First-principles data

trigonal V₃H₅ (No. 164), spin-unpolarized
functional: DFT-r2SCAN
average volume per atom: 7 Å^3/atom

monoclinic Sc₄N₂S₃ (No. 15)
functional: DFT-r2SCAN
mass density: 3.38 g cm⁻³
formation energy ΔEcp relative to the most competing phases: 137 meV atom⁻¹
energy of cohesion: 5.89 eV atom⁻¹

trigonal HfBaNa₂Si₂O₈ (No. 147)
functional: DD-RSH-CAM with spin-orbit coupling
theoretical band-gap energy: 8.0 eV

rhombohedral Fe₃MoS₆O₂₄ (No. 146)
functional: DFT-r2SCAN
mass density: 3.10 g cm⁻³
formation energy ΔEcp relative to the most competing phases: 8 meV atom⁻¹
energy of cohesion: 4.62 eV atom⁻¹

monoclinic lithium vanadyl silicate (No. 12)
functional: r²SCAN+U
largest local moment: 0.71 Bohr magnetons
magnetization: 0.00 T
energy of the lowest non-ferromagnetic order relative to the ferromagnetic state: -1 meV per magnetic atom
measured: Li2VSiO5 (P4/nmm): ordered moment 0.63 μB (for V, 1.44 K, neutron powder diffraction)

orthorhombic nickel molybdate (No. 63)
functional: r²SCAN+U
mass density: 4.77 g cm⁻³
formation energy ΔEcp relative to the most competing phases: 10 meV atom⁻¹

trigonal MnNa₂TeO₆ (No. 163)
functional: r²SCAN+rVV10
mass density: 4.60 g cm⁻³
formation energy ΔEcp relative to the most competing phases: -64 meV atom⁻¹
energy of cohesion: 4.34 eV atom⁻¹

monoclinic BeCuRb₂Br₆ (No. 11)
functional: r²SCAN+rVV10
net spin moment: 0.0 μB/atom

triclinic SnHgCs₂ (No. 1)
functional: DFT-r2SCAN
net spin moment: 0.0 μB/atom

rhombohedral AcBC₂N₂ (No. 166)
functional: DFT-r2SCAN
mass density: 5.99 g cm⁻³
formation energy ΔEcp relative to the most competing phases: 646 meV atom⁻¹
energy of cohesion: 6.10 eV atom⁻¹
total DOS at the Fermi energy: 0.08 per eV per atom

half-Heusler SnPtTh
functional: DFT-r2SCAN
net spin moment: 0.0 μB/atom

monoclinic VCdF₄ (No. 14), start: HSE06
functional: spin-polarised G0W0@HSE06 (with PBE+U's spin-orbit coupling added)
G0W0(HSE06) quasiparticle gap including SOC: 3.24 eV
exchange splitting of the conduction band minimum from G0W0 on top of HSE06 including spin-orbit coupling: 0.08 eV
separation between the CBM and the lowest empty d state in spin-orbit-corrected one-shot GW starting from HSE06: 3.99 eV

monoclinic CoFeO₅As (No. 15)
functional: DFT-HSE06
theoretical band-gap energy: 2.9 eV

palmierite-type potassium strontium sulfate
functional: DFT-r2SCAN
mass density: 3.32 g cm⁻³
formation energy ΔEcp relative to the most competing phases: -11 meV atom⁻¹
energy of cohesion: 4.70 eV atom⁻¹
measured: density 3.32 g/cm³ (kalistrontite, X-ray density from cell)

cubic SnPd₂Lu (No. 225)
functional: DFT-r2SCAN
mass density: 11.36 g cm⁻³
formation energy ΔEcp relative to the most competing phases: -42 meV atom⁻¹
energy of cohesion: 4.84 eV atom⁻¹
total DOS at the Fermi energy: 0.40 per eV per atom

orthorhombic Cs₃BP₂ (No. 71)
functional: r²SCAN+rVV10
net spin moment: 0.0 μB/atom

triclinic Sr₄Cs₂I₉ (No. 2)
functional: r²SCAN+rVV10
weight loss as iodine in the first decomposition step: 43.3 %

Fr4TlIBr4 (P4mm)
functional: r²SCAN+rVV10
average volume per atom: 40 Å^3/atom

orthorhombic Rh₆RuCr₂W (No. 38)
functional: DFT-r2SCAN
formation energy from the elements: -0.1 eV atom⁻¹

hexagonal CuRb₃O₃ (No. 189)
functional: DFT-r2SCAN
mass density: 4.20 g cm⁻³
energy of cohesion: 3.21 eV atom⁻¹

Ni3OsO6 (R3)
functional: DFT-r2SCAN
average volume per atom: 10 Å^3/atom

monoclinic Mn₃KO₆ (No. 11), pH: 7
functional: a Pourbaix diagram (r²SCAN, with tabulated energies of ions and oxides)
Pourbaix decomposition energy at pH 7 and 1.23 V: 0.09 eV atom⁻¹
fraction of non-O, non-H atoms dissolved or released as gas at pH 7 and 1.23 V: 25 %
volume ratio of oxygen-containing solid products to the parent phase at pH 7 and 1.23 V: 0.6

orthorhombic IrV₂B₂ (No. 65)
functional: DFT-r2SCAN
net spin moment: 0.0 μB/atom

hexagonal Ni₃CoGdB (No. 191)
functional: DFT-r2SCAN
formation energy from the elements: -0.3 eV atom⁻¹